Task: estimate the PBEsol result for a two-dimensional structure of tin(IV) sulfide (SnS2) (+1.5% biaxial strain in its plane).
Answer: strain energy E_s 4.639 meV per atom and mean in-plane 2D stress (positive = tensile) 1.298 N/m

Task: estimate the r2SCAN result for NaMgF3 [Cmcm] (started as Cmcm).
Answer: computed E_g^dir 7.914 eV

Q: What does PBE give for IrWO5 [Amm2]?
A: The formation enthalpy is -1.38 eV atom⁻¹.

Q: What does PET-OMat-S (machine-learned potential) give for Co3Cu [P-6m2]?
A: The average volume per atom is 11.1 Å^3/atom.

Q: What does mBJ give for BaSrHf2O6 [Imm2] (remark: doubtful)?
A: The harmonic mean of the directional hole effective masses is 2.671 m_0.

Q: What does PBEsol give for copper indium oxide (CuInO2) [P3m1]?
A: The average volume per atom is 13.6 Å^3/atom.
In the lab, CuInO2 (R-3m) shows a volume of 13.60 Å³/atom (diffraction).

Q: What does MACE-MPA-0 (machine-learned potential) give for CaHfPd4P4 [C2/m] (-1% uniaxial strain along [010])?
A: The average volume per atom is 16.2 Å^3/atom.

Task: estimate the PET-OMat-S (machine-learned potential) result for Nb2MoRu9 [P4/mmm] (-4.5% biaxial strain in the (110) plane).
Answer: average volume per atom 13.9 Å^3/atom

Q: What does PBEsol give for ScInO3 [R32] (+2% biaxial strain in the (0001) plane)?
A: The average volume per atom is 12.4 Å^3/atom.

Q: What does r2SCAN give for hexagonal close-packed elemental silver (-1% biaxial strain in the (0001) plane)?
A: The average volume per atom is 17.2 Å^3/atom.
In the lab, unstrained Ag (P63/mmc) shows a volume of 17.81 Å³/atom (diffraction).

Q: What does PET-OMat-S (machine-learned potential) give for Al2MnCu [P4/mmm]?
A: The formation enthalpy is -0.27 eV atom⁻¹.

Task: estimate the LDA result for ZrSnSe4 [P2/m].
Answer: electronic density of states near the Fermi level (within about 0.2 eV) 0.282 states/eV per atom, Hill-averaged shear modulus G_H 17.70 GPa and Hill Young's modulus E_H 46.00 GPa

Q: What does MACE-MPA-0 (machine-learned potential) give for lead zirconium oxide (PbZrO3) [P4mm] (+1.5% biaxial strain in the (001) plane, other dimensions held)?
A: The minimum optical phonon frequency ω_min at the Γ point (imaginary modes negative) is -65.64 cm^-1.

Task: estimate the PBEsol result for HfVSe4 [Cmmm].
Answer: electronic density of states near the Fermi level (within about 0.2 eV) 0.654 states/eV per atom, near-E_F spin polarization 83.18 % and largest local magnetic moment (spin contribution) 1.314 Bohr magnetons

Task: estimate the WC result for cubic perovskite yttrium monoaluminate.
Answer: CBM effective mass 0.46 m_0

Task: estimate the rSCAN result for W4Mo3 [Fmm2] (+2% uniaxial strain along [010]).
Answer: electronic density of states near the Fermi level (within about 0.2 eV) 0.472 states/eV per atom, strain energy E_s 7.543 meV per atom and uniaxial normal stress (compression negative) 7.601 GPa